Computed values

[SevenNet-0+D3(BJ) (machine-learned potential)] LiO6ScSn2 [#146]: atomic volume = 11.6 Å³ per atom
[PET-OMat-S+D3(BJ) (machine-learned potential)] defect stannite zinc thiogallate: atomic volume = 20.4 Å³ per atom
[HISS] MoSi2-type Ti2Zn [#139]: atomic volume = 16.0 Å³ per atom
[r²SCAN] CLu3Mg [#221]: atomic volume = 22.6 Å³ per atom
[r2SCAN+SOC] HfIr [Pmma]: atomic volume = 17.4 Å³ per atom
[PET-MAD-S 1.6 (machine-learned potential)] AlGaSb2 [#25]: atomic volume = 29.2 Å³ per atom
[r²SCAN] Ca2Mg4S5Te [#12]: atomic volume = 20.8 Å³ per atom
[PET-OMat-S (machine-learned potential)] Al6MnReRh4 [#139]: atomic volume = 13.7 Å³ per atom
[PET-MAD-S 1.6 (machine-learned potential)] ScGeS [P4/nmm]: atomic volume = 18.0 Å³ per atom
[SCAN] MgN2Ti [#166]: atomic volume = 9.7 Å³ per atom
[mBEEF] W2ZnSi3 [P4mm]: atomic volume = 13.6 Å³ per atom
[PET-MAD-S 1.6 (machine-learned potential)] hexagonal-diamond Ge [P63/mmc], -1.5% uniaxial strain along [1-100]: atomic volume = 22.8 Å³ per atom [observed: unstrained Ge (Fd-3m): volume = 22.64 Å³/atom (298 K, diffraction)]
[SevenNet-l3i5+D3(BJ) (machine-learned potential)] CaZr2TeO8 [Cmmm], -1.5% biaxial strain in the (001) plane: atomic volume = 12.8 Å³ per atom
[MACE-MPA-0 (machine-learned potential)] ScCd3AlO6 [R3m]: atomic volume = 13.8 Å³ per atom
[r²SCAN] In2PSb [I-42d]: atomic volume = 30.1 Å³ per atom
[HSE] As2Na4Zn [#166], -2.4% equibiaxial strain in (0001): atomic volume = 26.1 Å³ per atom
[rVV10] AsI2SbTe2 [#6]: atomic volume = 35.8 Å³ per atom
[MACE-MPA-0 (machine-learned potential)] Fe3GaZn2 [#191] (remark: not the ground state): atomic volume = 15.3 Å³ per atom
[PET-MAD-S 1.6 (machine-learned potential)] AuRhScZn [#47]: atomic volume = 15.9 Å³ per atom
[HSE] Ga2O (gallium suboxide) [#186]: atomic volume = 17.6 Å³ per atom
[HSE12+SOC] GeNi2Si [#26]: atomic volume = 12.4 Å³ per atom
[PET-OMat-S (machine-learned potential)] GaHfRhRu [#216], +1.5% equibiaxial strain in (001): atomic volume = 15.7 Å³ per atom
[GGA-PBEsol] HgZnTe2 [P-4m2]: atomic volume = 31.1 Å³ per atom
[SCAN+rVV10] H4LiNS4W [#82]: atomic volume = 16.7 Å³ per atom
[BEEF-vdW] CdMg3O4 [#65]: atomic volume = 10.8 Å³ per atom
[r²SCAN] RuAl3 [C2/c]: atomic volume = 14.9 Å³ per atom
[r²SCAN] AsCsN2 [#227] (remark: doubtful: two programs disagree under PBEsol): atomic volume = 16.7 Å³ per atom
[PET-OMat-S (machine-learned potential)] InGa2P2As [I-4m2], +1.2% biaxial strain in the (001) plane: atomic volume = 23.9 Å³ per atom
[rVV10] Al2BrIS2 [#8]: atomic volume = 28.4 Å³ per atom
[r²SCAN] AgF6Fr2Ga [#225]: atomic volume = 17.6 Å³ per atom
[r2SCAN+D3(BJ)] ThNBr [P4/nmm], -1.5% biaxial strain in the (001) plane: atomic volume = 21.5 Å³ per atom
[DFT-LDA] Ag5Mg [#189]: atomic volume = 16.2 Å³ per atom